First-principles data

Q: What does PET-MAD-S 1.6 (machine-learned potential) give for Nb2TaAu2 (space group I4/mmm) (on the lattice of Nb2VAu2)?
A: The bulk modulus is 203 GPa.

Q: What does PET-OMat-S (machine-learned potential) give for YMnSb2 (space group P4/nmm)?
A: The bulk modulus is 48 GPa.

Q: What does PBEsol give for Cd1 P1 S1 Sc1 (space group No. 160)?
A: The bulk modulus is 63 GPa.

Task: estimate the PBEsol result for Ba2 Bi5 Sn1 (space group No. 107) (in the unit cell of Ba2AlBi5).
Answer: bulk modulus 39 GPa

Task: estimate the MACE-MPA-0 (machine-learned potential) result for FePt6Ag (space group I4/mmm).
Answer: bulk modulus 218 GPa

Q: What does PET-OMat-S (machine-learned potential) give for Ba1 Cu1 H6 Ti1 (space group No. 216)?
A: The bulk modulus is 48 GPa.

Q: What does SevenNet-l3i5 (machine-learned potential) give for Lu2 O5 Sr3 Te1 (space group No. 123)?
A: The bulk modulus is 79 GPa.

Q: What does PBEsol give for Cu2 K4 P1 Sb1 (space group No. 38)?
A: The bulk modulus is 22 GPa.

Q: What does PBEsol give for ScAl6GaN8 (space group P3m1)?
A: The bulk modulus is 190 GPa.

Task: estimate the r2SCAN result for Co1 Ni2 Si4 (space group No. 166).
Answer: bulk modulus 176 GPa

Q: What does PET-OMat-S (machine-learned potential) give for Ru2Ni3PtAl6 (space group P4/mmm)?
A: The bulk modulus is 171 GPa.

Task: estimate the PBEsol result for Cu1 Sc1 Te2 (space group No. 166).
Answer: bulk modulus 68 GPa

Task: estimate the rVV10 result for C26H16Te2 (space group No. 13).
Answer: bulk modulus 12 GPa

Q: What does MACE-MPA-0 (machine-learned potential) give for C1 Hf4 N1 O2 (space group No. 123)?
A: The bulk modulus is 256 GPa.

Q: What does SevenNet-l3i5 (machine-learned potential) give for Eu2 S1 Te1 (space group No. 26)?
A: The bulk modulus is 31 GPa.

Q: What does PBEsol give for Co3 Sc2 Si1 (space group No. 194)?
A: The bulk modulus is 171 GPa.

Task: estimate the PBEsol result for KPN5O2 (space group P21/c).
Answer: bulk modulus 12 GPa

Task: estimate the MACE-MPA-0 (machine-learned potential) result for Al1 Lu2 O6 Sc1 (space group No. 12).
Answer: bulk modulus 170 GPa

Q: What does PBEsol give for Ge4 Ni3 Pt2 (space group No. 156)?
A: The bulk modulus is 167 GPa.

Task: estimate the r2SCAN result for Hf4 Ru3 Zn1 (space group No. 123) (in the unit cell of Hf4Fe3Zn).
Answer: bulk modulus 243 GPa

Q: What does r2SCAN give for Ni8Zn (space group I4/mmm)?
A: The bulk modulus is 205 GPa.

Task: estimate the rev-vdW-DF2 result for LiCuBi2O2S2 (space group P-4m2).
Answer: bulk modulus 82 GPa

In experiments on HgWO4 (C2/c), the bulk modulus is 72.7 GPa (powder, high-pressure X-ray diffraction to 16 GPa).
Q: What does r2SCAN give for HgWO4 (space group I41/a) (remark: doubtful: the cell is unstable against strain in DFT)?
A: The bulk modulus is 100 GPa.

Q: What does SOGGA give for Cd5 Se4 Te2 Zn1 (space group No. 156)?
A: The bulk modulus is 50 GPa.

Q: What does rev-vdW-DF2 give for F1 Se2 (space group No. 12) (remark: doubtful: the smearing may have much effect on the result)?
A: The bulk modulus is 27 GPa.

Task: estimate the PET-OMAD-S (machine-learned potential) result for As2 Mg2 P1 Sb1 Si2 (space group No. 5).
Answer: bulk modulus 59 GPa

Task: estimate the MACE-MPA-0 (machine-learned potential) result for Au1 Ba1 Pb1 Zn2 (space group No. 107).
Answer: bulk modulus 40 GPa

Task: estimate the SevenNet-0 (machine-learned potential) result for Zn2Mg3S4Se (space group R3m).
Answer: bulk modulus 56 GPa

Q: What does MACE-MPA-0 (machine-learned potential) give for Al1 As3 B5 Sb3 (space group No. 156) (remark: doubtful: the cell is unstable against strain in DFT)?
A: The bulk modulus is 111 GPa.

Q: What does PBEsol give for Zr3CrIn2C2 (space group P3m1)?
A: The bulk modulus is 127 GPa.

Task: estimate the r2SCAN result for Be1 Hg3 Te4 (space group No. 121).
Answer: bulk modulus 44 GPa

Task: estimate the MACE-MPA-0 (machine-learned potential) result for Ir2 O6 Sr1 (space group No. 162).
Answer: bulk modulus 83 GPa